Computed values

Compound	Symmetry	Case	Theory	Remark	Result	experimental value
LaH₂F	P6/mmm	under uniaxial strain of +1% in the [11-20] direction	MS2	-	calculated E_gap 2.87 eV	-
B₃PAs₂	Imm2	(100) plane strained biaxially by +0.8%	DFT-PBEsol	-	calculated E_gap 0.94 eV	-
Y₃Sc₃FeSb₂	Amm2	under uniaxial strain of +1% in the [010] direction	BLYP	-	D(E) averaged from about 0.2 eV below to about 0.2 eV above EF 1.117 states/eV per atom	-
cadmium metastannate (CdSnO₃)	R32	-	PBE+D3	doubtful: it includes the strain energy of another functional's geometry	heat of formation -1.47 eV per atom	-
WAl₄	Cm	under uniaxial strain of +1% in the [001] direction	DFT (r2SCAN)	-	maximum first-shell Al–neighbour separation r_max 3.343 angstrom	-
orthorhombic germanium monosulfide	Pnma	(100) plane strained biaxially by +3%	rev-vdW-DF2	-	lattice parameter a 10.42 angstrom; length of lattice vector b 3.782 angstrom; cell parameter along the c axis 4.436 angstrom; density ρ 3.977 g/cm^3; mean NN distance 2.446 angstrom; shortest S–neighbor distance in the first coordination shell 2.446 angstrom	GeS (Pnma): a = 10.44, b = 3.65, c = 4.3 Å (diffraction, on the paper's own axes); unstrained GeS (orthorhombic, Pnma): density = 4.24 g/cm³
epsilon-indium monoselenide	P-6m2	(0001) plane strained biaxially by +1.5%	HSE03	-	calculated smallest valence-to-conduction band gap at the same k-point 0.601 eV	unstrained InSe (P-6m2): band gap = 1.31 eV (4 K, near-band-edge photoluminescence peak)
vanadium diselenide (VSe₂)	-	2D sheet, ε_biax = +0.5% in plane	DFT-PBEsol	not the ground state	energy difference ΔE with respect to the unstrained lattice 0.370 meV per atom; average in-plane stress σ2D (+ tensile, − compressive) 0.455 N/m	-
ordered Ge₀.₂Si₀.₈C	I-4	-	GLLB-SC	-	calculated E_gap 2.62 eV	-
Bi2O2S	I4/mmm	-	MACE-MPA-0 (machine-learned potential)	-	elastic constant C11 164.7 GPa; elastic constant C12 76.74 GPa; elastic constant C13 48.79 GPa; elastic constant C33 152.5 GPa; elastic constant C44 -12.12 GPa	-
lutetium tantalate (LuTaO₄)	Cmmm	-	WC	-	lowest q = 0 optical phonon frequency ν_opt (minus sign if imaginary) -75.61 1/cm	-
Pt₂NiCu₃	P-3m1	(0001) plane strained biaxially by +2%	MACE-MPA-0 (machine-learned potential)	-	energy difference ΔE with respect to the unstrained lattice 10.54 meV per atom; direction-averaged in-plane stress σip (positive for tension) 5.976 GPa	-
NiAs-type nickel bismuthide	-	(11-20) plane strained biaxially by +0.8%	DFT-PBEsol	-	D(E) averaged from about 0.2 eV below to about 0.2 eV above EF 0.634 states/eV per atom; energy difference ΔE with respect to the unstrained lattice 1.008 meV per atom; direction-averaged in-plane stress σip (positive for tension) 1.109 GPa	-
ScInAl₂O₆	R3	under uniaxial strain of -1.5% in the [0001] direction	SevenNet-0 (machine-learned potential)	-	energy difference ΔE with respect to the unstrained lattice 1.395 meV per atom; uniaxial stress (tension positive) -2.892 GPa	-
Pb3ZrTi2O9	Pmm2	+0.5% biaxial strain in the (001) plane	DFT-PBEsol	-	maximum first-shell Ti–neighbour separation r_max 2.021 angstrom; out-of-plane strain ε⊥ for the (001) orientation -0.921 %	-
antiperovskite Sc₃BIn	-	-	DFT-PBE	-	density ρ 4.191 g/cm^3; mean NN distance 2.540 angstrom; lattice parameter a 4.691 angstrom; average In-site bond length (12 nearest neighbors) 3.317 angstrom	a = 4.56 Å (diffraction)
ordered AlAs₀.₇₅Sb₀.₂₅	R3m	(0001) plane strained biaxially by -1%	GFN1-xTB (tight binding)	-	lowest q = 0 optical phonon frequency ν_opt (minus sign if imaginary) -29.04 1/cm	-
aluminum oxide (Al₂O₃)	R-3	-	PBE0	doubtful: it includes the strain energy of another functional's geometry	ΔE relative to R-3c 73.72 meV per atom	-
CSi₃	P3m1	-	PET-MAD-S 1.6 (machine-learned potential)	without LO-TO splitting	maximum zone-center phonon frequency (no LO-TO splitting) 775 1/cm	-
neodymium(III) oxide (Nd₂O₃)	P-3m1	-	DFT-PBEsol	-	maximum site-projected spin moment 2.827 μ_B	ordered moment = 1.87 μB (trigonal A-type, ceramic, for Nd, 0.28 K, neutron powder diffraction)
PbCdGeS₄	I-4	(001) plane strained biaxially by +1.2%	DFT-PBEsol	-	lattice parameter a 6.632 angstrom; cell parameter along the c axis 8.654 angstrom; density ρ 4.541 g/cm^3; mean NN distance 2.361 angstrom; shortest Cd–neighbor distance in the first coordination shell 2.520 angstrom; maximum first-shell Cd–neighbour separation r_max 2.520 angstrom	-
Mo₃ReS₈	Pmm2	(010) plane strained biaxially by -3%	r2SCAN+D3(BJ)	-	maximum first-shell Mo–neighbour separation r_max 2.422 angstrom; out-of-plane strain ε⊥ for the (010) orientation 1.589 %	-
NaCl-type silver(I) fluoride	-	-	DFT-PBE	-	V/N 15.9 A^3/atom	volume = 14.89 Å³/atom (diffraction)
cadmium sulphide (CdS)	P6₃mc	-	DFT (LDA)	-	density ρ 4.979 g/cm^3; mean NN distance 2.501 angstrom; lattice parameter a 4.086 angstrom; cell parameter along the c axis 20.00 angstrom; average Cd-site bond length (4 nearest neighbors) 2.501 angstrom	CdS (wurtzite, zincblende): density = 4.82 g/cm³ (300 K)